Calculations on BeO in P4_2/mnm, No. 136 with Tersoff (force field) yield an atomic volume of 7.9 Å³/atom. Measurements on it find a volume of 6.97 Å³/atom (diffraction). Calculations on Au2Al in P-62m, No. 189 with r²SCAN yield an atomic volume of 16.6 Å³/atom. With HSE06, we obtain for ordered KLiSe0.5Te0.5 in P4mm, No. 99 an atomic volume of 27.2 Å³/atom. Calculations on La7Tl in Fm-3m, No. 225 with PBEsol yield an atomic volume of 31.9 Å³/atom.